In the lab, Ir2ZnB2 (I4/mmm) shows a volume of 11.08 Å³/atom (diffraction). With revTPSS, we obtain for tetragonal Ir₂ZnB₂ (space group I4/mmm, No. 139) a volume of 11 Å³/atom.

Calculations on the (211) surface plane of monoclinic Sc₅Zr₂Ta₃Os₁₀ (space group C2/m, No. 12) with r2SCAN meta-GGA yield a surface energy of 3.0 J/m2.

With r²SCAN+rVV10, we obtain for rhombohedral AlSi₃PSe₆ (space group R3m, No. 160) a magnetic moment of 0.0 μB/atom.

With r2SCAN meta-GGA, we obtain for orthorhombic Mo₂CoAs₃ (space group Pnma, No. 62) a bulk modulus of 137 GPa.

Calculations on triclinic Cs₄MgO₃ (space group P1̄, No. 2) with r²SCAN+rVV10 yield a volume of 26 Å³/atom.

Calculations on orthorhombic Co₃NiPt₅ (space group Imm2, No. 44) with r2SCAN meta-GGA yield a largest atomic moment of 2.24 μB, a magnetisation of 0.86 T, a size of the spin polarisation at Fermi level of 55 % and a lead of parallel spins over the best other order of 19 meV per magnetic atom.

Calculations on monoclinic Li₃TlGa₂O₆ (space group Pc, No. 7) with r²SCAN+rVV10 yield a volume of 11 Å³/atom.

Calculations on the (101̄) surface plane of monoclinic Na₃MgAlSnO₆ (space group C2, No. 5) with r2SCAN meta-GGA yield an ionization potential of 5.1 eV.

With G0W0 with spin-orbit coupling, we obtain for monoclinic Rb₃AlO₃ (space group C2/m, No. 12) a calculated band gap of 5.4 eV.

With r²SCAN+rVV10, we obtain for monoclinic Ga(SO₄)F (space group C2/c, No. 15) a bulk modulus of 81 GPa.

Calculations on triclinic Li₃Y₇Ge₂S₈ (space group P1, No. 1) with r2SCAN meta-GGA yield a calculated band gap of 0.4 eV.

With r2SCAN meta-GGA, we obtain for monoclinic Ba₄Sr₄Y₄Al₃SiO₁₇N₂F (space group Cm, No. 8) a calculated band gap of 3.1 eV.